First-principles data

compound	symmetry	system	expt.	theory	remark	result
GeSi2N4	Cc	-3% biaxial (001) strain at constant perpendicular cell length	-	GFN1-xTB (tight binding)	doubtful	directionally averaged hole effective mass (harmonic mean) 2.552 m_e
ordered In0.5Ga0.5Bi	P4/mmm	+1.5% equibiaxial strain in (001)	-	DFT-PBE	-	lattice constant a 4.094 Å; lattice parameter c 6.813 Å; mass per unit volume 8.763 g/cc; average nearest-neighbour interatomic distance 3.328 Å; shortest Bi–neighbor distance in the first coordination shell 3.298 Å; distance from bismuth to the furthest atom in its first coordination sphere 4.094 Å
TaNbAsP	Imm2	uniaxial strain ∥ [100]: +1.5%	-	DFT-PBEsol	-	average volume per atom 16.4 Å³ per atom
PbF2	Fm-3m	+3% equibiaxial strain in (111)	unstrained PbF2 (Fm-3m): volume 17.38 Å³/atom (diffraction)	DFT-PBEsol	-	average volume per atom 17.5 Å³ per atom
GeSiO4	P2	on the lattice of SnSiO4	-	DFT-PBEsol	-	lowest zone-center optical phonon frequency (negative if imaginary) 54.37 cm^-1; average electronic part of the relative permittivity 2.780; direction-averaged n(0) 1.667
diamond-cubic Ge	Fd-3m	-	-	PBE0	-	calculated band gap 0.70 eV
H4MgZnO4	C2/m	+1.5% uniaxial strain along [010]	-	PBE+D3(BJ)	-	lattice constant a 10.66 Å; b 3.233 Å; lattice parameter c 5.489 Å; mass per unit volume 3.225 g/cc; average nearest-neighbour interatomic distance 1.198 Å; shortest Zn–neighbor distance in the first coordination shell 2.134 Å
wurtzite ZnS	P63mc	-	ZnS (F-43m): highest zone-centre phonon 276.9 cm⁻¹ (inelastic neutron scattering at room temperature)	SevenNet-0 (machine-learned potential)	without LO-TO splitting	highest Γ-point phonon frequency 297 cm^-1